DFT results

Within G0W0 with the Bethe-Salpeter equation (from r2SCAN), Li2GeS3 (lithium metathiogermanate) (Cmc21) (remark: estimated for the indirect exciton, with the direct one at 3.80 eV) is found to have a calculated optical gap by G0W0 and the Bethe-Salpeter equation of 3.54 eV.
B6O13Zn4 (I-43m) was studied in G0W0 with the Bethe-Salpeter equation (from r2SCAN) (remark: estimated for the indirect exciton, with the direct one at 6.00 eV), where its calculated optical gap by G0W0 and the Bethe-Salpeter equation equals 5.81 eV. Experiment gives it a band gap of 5.8 eV.
Within G0W0 with the Bethe-Salpeter equation (from r2SCAN), Ba2NiO4Pd (P21/m) is found to have a calculated optical gap by G0W0 and the Bethe-Salpeter equation of 1.38 eV, an energy of the lowest direct exciton by G0W0 and the Bethe-Salpeter equation of 1.43 eV and a binding energy of the lowest singlet exciton on G0W0's levels of 1.23 eV.
Within G0W0 with the Bethe-Salpeter equation (from r2SCAN), IrLaO3 (Pnma) is found to have a calculated optical gap by G0W0 and the Bethe-Salpeter equation of 1.80 eV, an energy of the lowest direct exciton by G0W0 and the Bethe-Salpeter equation of 1.80 eV and a calculated binding energy of the exciton that the optical gap counts of 0.21 eV.
Within G0W0 with the Bethe-Salpeter equation (from r2SCAN), CsGeS4Sc (I222) is found to have a calculated optical gap by G0W0 and the Bethe-Salpeter equation of 3.56 eV, an energy of the lowest direct exciton by G0W0 and the Bethe-Salpeter equation of 3.56 eV and a calculated binding energy of the exciton that the optical gap counts of 1.21 eV.
Within G0W0 with the Bethe-Salpeter equation (from r2SCAN), rhombohedral perovskite LAO (remark: estimated for the indirect exciton, with the direct one at 6.06 eV) is found to have a calculated optical gap by G0W0 and the Bethe-Salpeter equation of 5.97 eV. As measured, it has a band gap of 5.5 eV (rhombohedral perovskite, single crystal, 300 K, VUV optical absorption).
Ba2HfO6Pd (Fm-3m) was studied in G0W0 with the Bethe-Salpeter equation (from r2SCAN), where its calculated optical gap by G0W0 and the Bethe-Salpeter equation equals 2.29 eV, its energy of the lowest direct exciton by G0W0 and the Bethe-Salpeter equation equals 2.29 eV and its binding energy of the lowest singlet exciton on G0W0's levels equals 0.68 eV.
Within G0W0 with the Bethe-Salpeter equation (from r2SCAN), ScGaAl2O6 (Cm) (remark: estimated for the indirect exciton, with the direct one at 6.20 eV) is found to have a calculated optical gap by G0W0 and the Bethe-Salpeter equation of 6.10 eV.
GaGeO3 (P-31m) was studied in G0W0 with the Bethe-Salpeter equation (from r2SCAN), where its calculated optical gap by G0W0 and the Bethe-Salpeter equation equals 4.48 eV, its energy of the lowest direct exciton by G0W0 and the Bethe-Salpeter equation equals 4.55 eV and its calculated binding energy of the exciton that the optical gap counts equals 0.28 eV.
As2BaSi2 (P42mc) was studied in G0W0 with the Wannier-Mott model (from r2SCAN) (remark: estimated for the indirect exciton, with the direct one at 1.12 eV, and with the binding by the Wannier-Mott model), where its calculated optical gap by G0W0 and the Bethe-Salpeter equation equals 1.00 eV.
Within G0W0 with the Bethe-Salpeter equation (from r2SCAN), Nb2O5 (niobium(V) oxide) (C2) (remark: estimated for the indirect exciton, with the direct one at 3.29 eV) is found to have a calculated optical gap by G0W0 and the Bethe-Salpeter equation of 2.73 eV. In the lab, Nb2O5 (phase not stated) shows a band gap of 3.4 eV (n-type).
CsGeScSe4 (I-4) was studied in G0W0 with the Bethe-Salpeter equation (from r2SCAN) (remark: estimated for the indirect exciton, with the direct one at 3.06 eV), where its calculated optical gap by G0W0 and the Bethe-Salpeter equation equals 2.93 eV.
KVO3 (potassium metavanadate) (Pbcm) was studied in G0W0 with the Bethe-Salpeter equation (from r2SCAN), where its calculated optical gap by G0W0 and the Bethe-Salpeter equation equals 3.50 eV, its energy of the lowest direct exciton by G0W0 and the Bethe-Salpeter equation equals 3.50 eV and its calculated binding energy of the exciton that the optical gap counts equals 1.99 eV. Measurements on it find a band gap of 3.1 eV (powder, 295 K, diffuse reflectance).
SiO2 (silicon dioxide) (P6222) was studied in G0W0 with the Bethe-Salpeter equation (from r2SCAN) (remark: estimated for the indirect exciton, with the direct one at 8.55 eV), where its calculated optical gap by G0W0 and the Bethe-Salpeter equation equals 8.35 eV. In experiments on SiO2 (α-quartz, P3121), the band gap is 8.9 eV.
gamma-trilithium phosphate was studied in G0W0 with the Bethe-Salpeter equation (from r2SCAN), where its calculated optical gap by G0W0 and the Bethe-Salpeter equation equals 8.49 eV, its energy of the lowest direct exciton by G0W0 and the Bethe-Salpeter equation equals 8.49 eV and its calculated binding energy of the exciton that the optical gap counts equals 1.29 eV. Measurements on it find a band gap of 8.0 eV (γ, single crystal).
Within G0W0 with the Bethe-Salpeter equation (from r2SCAN), C2O6RbSc (C2/c) (remark: estimated for the indirect exciton, with the direct one at 5.80 eV) is found to have a calculated optical gap by G0W0 and the Bethe-Salpeter equation of 5.52 eV.
Within G0W0 with the Wannier-Mott model (from r2SCAN), gamma-gallium(II) selenide (remark: with the binding by the Wannier-Mott model) is found to have a calculated optical gap by G0W0 and the Bethe-Salpeter equation of 2.05 eV. Experiment gives GaSe (R3m) a band gap of 2.01 eV (295 K, photoluminescence peak).
LiNbO4Rb2 (Cmc21) was studied in G0W0 with the Bethe-Salpeter equation (from r2SCAN), where its calculated optical gap by G0W0 and the Bethe-Salpeter equation equals 5.43 eV, its energy of the lowest direct exciton by G0W0 and the Bethe-Salpeter equation equals 5.47 eV and its calculated binding energy of the exciton that the optical gap counts equals 1.10 eV.
Within G0W0 with the Bethe-Salpeter equation (from r2SCAN), MgSiF6 (magnesium fluorosilicate) (R-3) is found to have a calculated optical gap by G0W0 and the Bethe-Salpeter equation of 11.92 eV, an energy of the lowest direct exciton by G0W0 and the Bethe-Salpeter equation of 11.92 eV and a calculated binding energy of the exciton that the optical gap counts of 1.83 eV.
SnNbO3F (Pna21) was studied in G0W0 with the Bethe-Salpeter equation (from r2SCAN) (remark: estimated for the indirect exciton, with the direct one at 4.27 eV), where its calculated optical gap by G0W0 and the Bethe-Salpeter equation equals 4.14 eV.
Be15SiB2C6 (P-4m2) was studied in G0W0 with the Wannier-Mott model (from r2SCAN) (remark: estimated for the indirect exciton, with the direct one at 1.32 eV, and with the binding by the Wannier-Mott model), where its calculated optical gap by G0W0 and the Bethe-Salpeter equation equals 1.26 eV.
Ge2NaS6Sc (C2/c) was studied in G0W0 with the Bethe-Salpeter equation (from r2SCAN), where its calculated optical gap by G0W0 and the Bethe-Salpeter equation equals 2.76 eV, its energy of the lowest direct exciton by G0W0 and the Bethe-Salpeter equation equals 2.76 eV and its calculated binding energy of the exciton that the optical gap counts equals 0.26 eV.
GaInS3 (Cc) was studied in G0W0 with the Wannier-Mott model (from r2SCAN) (remark: with the binding by the Wannier-Mott model), where its calculated optical gap by G0W0 and the Bethe-Salpeter equation equals 2.67 eV and its energy of the lowest direct exciton by G0W0 and the Bethe-Salpeter equation equals 2.67 eV. In experiments on GaInS3 (P61), the band gap is 2.73 eV (imaging spectroscopic ellipsometry).
Within G0W0 with the Bethe-Salpeter equation (from r2SCAN), CdO7Sb2Sr (Imma) (remark: estimated for the indirect exciton, with the direct one at 3.76 eV) is found to have a calculated optical gap by G0W0 and the Bethe-Salpeter equation of 3.67 eV.